Ru7Pt3 (Amm2), +1.2% uniaxial strain along [001] by GGA-PBEsol → atomic volume 14 Å³ per atom
TaPtSe2Te2 (P3m1) by rev-vdW-DF2 → atomic volume 25 Å³ per atom
yttrium orthoaluminate (R-3c), +2.25% equibiaxial strain in (0001) by SevenNet-0+D3(BJ) (machine-learned potential) → ΔE vs. the undeformed cell 14.14 meV/atom, avg. in-plane stress (+ = tension) 9.714 GPa
ZrSi5C4Ge2 (Pmm2) by GFN1-xTB (tight binding) (remark: doubtful: it relaxed to a cell whose proportions differ from the given one's by over 8%) → wavenumber of the lowest-lying optical phonon at the Brillouin zone centre (negative if imaginary) 56.10 1/cm
AgIn (R-3m) by GGA-PBEsol → atomic volume 20 Å³ per atom
α-silicon nitride by GGA-PBE → atomic volume 11 Å³ per atom; vs observed: volume = 10.49 Å³/atom (diffraction)
ZrTi2N3 (C2/m), Immm order by r²SCAN → lattice parameter a 5.362 angstrom, unit cell dimension b 9.274 angstrom, unit-cell edge length c 3.087 angstrom, theoretical density 6.059 g cm⁻³, mean nearest-neighbor separation 2.137 angstrom
In2AlAs2Sb (Imm2), +1.2% equibiaxial strain in (010) by PET-OMat-S (machine-learned potential) → ΔE vs. the undeformed cell 2.576 meV/atom, avg. in-plane stress (+ = tension) 1.153 GPa
GeOSe (P213) by r²SCAN → atomic volume 15 Å³ per atom
ordered NiGe0.5Si0.5 (Pmc21), -1.5% equibiaxial strain in (100) by LDA → density of electronic states g(E) within roughly 0.2 eV on either side of the Fermi level 0.282 states/eV per atom
bismuth phosphide (P63mc) by PBE+D3(BJ) → atomic volume 31 Å³ per atom
L12 VPd3 by SCAN → atomic volume 14 Å³ per atom; vs observed: VPd3 (I4/mmm): volume = 14.34 Å³/atom (diffraction)